crystal & symmetry & case & functional & remark & result & expt. \\
\hline
RhNi5Cu4 & P4/mmm & - & DFT (LDA) & doubtful & spin polarisation near the Fermi level -12.81 % & - \\
Cu3Sn4GeO8 & Pm & external pressure of 3 GPa & rev-vdW-DF2 & - & net magnetic moment μ 0.06 Bohr magnetons per atom & - \\
Pb3SnS4 & Cmmm & with the lattice vectors of Pb3SnSe4 & DFT-PBEsol & doubtful: the gap is so narrow that the bands may be crossed or inverted & theoretical Eg^dir 0.116 eV & - \\
Sr3Sb2O8 & R-3m & -2% biaxial strain in the (0001) plane & GW (G₀W₀@r²SCAN) & - & theoretical Eg^dir 5.092 eV & - \\
Mg3Cu4Sn & I4/mmm & - & SOGGA & - & incompressibility 87 GPa & - \\
Sc4NiIn3 & P4/mmm & spins alternating (110) planes & DFT-PBEsol & - & theoretical energy gap 0.00 eV & - \\
LaSc3As4Se4 & Pm & +1.5% biaxial strain parallel to (010) & N12 & - & volume 20.6 Å³ per atom & - \\
WRhPd6 & P4/mmm & - & SevenNet-l3i5 (machine-learned potential) & - & enthalpy of formation 0.02 eV atom⁻¹ & - \\
Ba4PbSeI2 & P2/m & -4.5% equibiaxial strain in (001), other strain components zero & DFT-r2SCAN & - & average nearest-neighbor distance 3.347 Å; shortest Pb–neighbor distance in the first coordination shell 3.304 Å; maximum first-shell Pb–neighbour separation r_max 3.340 Å & - \\
MoPt5Cu4 & P4/mmm & +1% biaxial strain parallel to (001) & SevenNet-0 (machine-learned potential) & - & strain energy 2.092 meV/atom; average of the two in-plane principal stresses (tension taken as positive) 2.275 GPa & - \\
Si3Te4 & R-3m & - & rev-vdW-DF2 & - & volume 25.8 Å³ per atom & - \\
RuAgF6 & R-3 & +1.2% strain applied along the [0001] axis & DFT-HSE06 & - & lattice parameter a 5.549 Å; c 15.39 Å; theoretical density 3.919 g/cm³; average nearest-neighbor distance 1.938 Å; shortest F–neighbor distance in the first coordination shell 1.863 Å; maximum first-shell F–neighbour separation r_max 1.863 Å & - \\
PbNiC2O6 & R-3m & external pressure of 7.5 GPa & LAK & - & orientationally averaged effective hole mass (harmonic average) 3.121 m₀; highest spin moment of any atom 1.743 μ_B & - \\
NaLi2AgI4 & I-4 & - & DFT-HSE06 & - & theoretical energy gap 4.23 eV & - \\
MoAu4 & C2/m & +2% equibiaxial strain in (010), other strain components zero & rMS-RPBEl & - & net magnetic moment μ 0.00 Bohr magnetons per atom & - \\
La2PbI2 & R-3m & -0.5% biaxial strain parallel to (001) & HSE06+D3 & - & energy at which optical absorption first reaches 10 per micrometre 1.058 eV; spectral reflectance at 589 nm 23.68 %; RI at 589 nm 2.425; Im(ñ) at 589 nm 0.989; RI at 193 nm 1.773; Im(ñ) at 193 nm 1.886 & - \\
PtAl4Pb & P4/mmm & - & PET-OMat-S (machine-learned potential) & doubtful: it relaxed to a cell whose proportions differ from the given one's by over 8% & c11 121.0 GPa; c12 22.97 GPa; c13 45.76 GPa; c33 117.5 GPa; c44 -4.50 GPa & - \\
pyrite-type PtP2 & - & - & rev-vdW-DF2 & - & theoretical energy gap 1.08 eV & - \\
SiO2 & P21/c & -2% biaxial strain parallel to (001) & PBEsol0 & - & theoretical Eg^dir 8.285 eV & unstrained SiO2 (P42/mnm): optical gap 8.75 eV (single crystal, 290 K, optical absorption threshold) \\
TaSe2 & P-6m2 & +1.5% biaxial strain parallel to (0001) & rev-vdW-DF2 & - & volume 22.4 Å³ per atom & unstrained TaSe2 (P63/mmc): volume 21.75 Å³/atom (diffraction) \\
La3TiAl2O9 & P-3m1 & - & MACE-MPA-0 (machine-learned potential) & without LO-TO splitting & highest-frequency Γ mode without LO–TO splitting 738 cm-1 & - \\
MoPt2 & Immm & +1% biaxial strain parallel to (010) & optB88-vdW & - & average DOS within approximately ±0.2 eV of the Fermi level 0.624 states/eV per atom; mean carrier speed at the Fermi energy 5.187 10⁵ m/s & - \\
ZrNiAgSi2 & I-4m2 & - & r²SCAN+rVV10 & - & theoretical energy gap 0.00 eV & - \\
YLiO2 & P63/mmc & - & DFT-r2SCAN & - & effective mass of electrons 0.53 m₀ & - \\
Mn2CN2O2 & C2/m & - & r²SCAN+rVV10 & - & average DOS within approximately ±0.4 eV of the Fermi level 0.349 states/eV per atom; highest spin moment of any atom 3.547 μ_B & - \\
ordered W1.5Mo0.5Si & Fmm2 & -1% strain applied along the [100] axis & BEEF-vdW & - & volume 14.6 Å³ per atom & - \\
LiCuAg3Zn4 & Imm2 & +1% biaxial strain parallel to (010) & DFT-r2SCAN & - & lattice parameter a 3.997 Å; b 8.063 Å; c 8.298 Å; theoretical density 8.141 g/cm³; average nearest-neighbor distance 2.615 Å; shortest Li–neighbor distance in the first coordination shell 2.613 Å & - \\
In5As3S3 & Pmm2 & - & WC & doubtful: it includes the strain energy of another functional's geometry & enthalpy of formation -0.35 eV atom⁻¹ & - \\
FePd3Cu & Cmcm & - & EAM (force field) & without LO-TO splitting & highest-frequency Γ mode without LO–TO splitting 232 cm-1 & - \\
YSi2 & Fm-3m & - & RPA@r²SCAN & - & enthalpy of formation 0.27 eV atom⁻¹ & - \\
C22H25Br2NO2S2Pb & P-1 & - & DFT-PBEsol & doubtful & orientationally averaged effective hole mass (harmonic average) 4.094 m₀ & - \\
Hf3Zr3GaBi2 & P-62m & +3% biaxial strain parallel to (11-20) & DFT-PBEsol & - & average DOS within approximately ±0.2 eV of the Fermi level 0.385 states/eV per atom; strain energy 21.52 meV/atom; average of the two in-plane principal stresses (tension taken as positive) 5.093 GPa & - \\